Calculated properties

Cd₃Zn₃SSe₅ (No. 156) was studied in PET-OMat-S+D3(BJ) (machine-learned potential), where its V/N equals 25.0 A^3/atom. Mg₅Y (No. 191) was studied in MACE-MPA-0 (machine-learned potential), where its V/N equals 25.4 A^3/atom. Within DFT-PBEsol, Mn₃Ni (No. 223) is found to have a V/N of 10.3 A^3/atom. Within MACE-MPA-0 (machine-learned potential), SrZrFe₄Ge₄ (No. 12) (remark: doubtful: it relaxed to a cell whose proportions differ from the given one's by over 8%) is found to have a V/N of 16.4 A^3/atom. Within rev-vdW-DF2, W₂MoS₂Se₂Te₂ (No. 156) is found to have a V/N of 21.8 A^3/atom. Ti2Fe3Al (P4/mmm) was studied in EAM (force field), where its V/N equals 14.0 A^3/atom. C₃H₃N₇O₃ (No. 2) (-1.6% biaxial strain in the (100) plane) was studied in r2SCAN+D3(BJ), where its V/N equals 10.4 A^3/atom. As measured, unstrained C3H3N7O3 (P-1) has a volume of 10.86 Å³/atom (150 K, diffraction). C₁₀H₈N₂ (No. 14) (at 3 GPa) was studied in BEEF-vdW, where its V/N equals 9.5 A^3/atom. When C10H8N2 (P21/c) at ambient pressure is measured, the volume is 10.67 Å³/atom (100 K, diffraction). In₂Al₃P₅ (No. 160) (+0.75% biaxial strain in the (10-10) plane) was studied in DFT (r2SCAN), where its V/N equals 22.7 A^3/atom. cubic CdS (No. 216) was studied in PET-OMat-S (machine-learned potential), where its V/N equals 26.1 A^3/atom. In the lab, it shows a volume of 24.81 Å³/atom (diffraction). Within BEEF-vdW, HfV2C2 (R-3m) is found to have a V/N of 11.7 A^3/atom. Within HISS+SOC, BaZnIn₆ (No. 123) is found to have a V/N of 27.4 A^3/atom.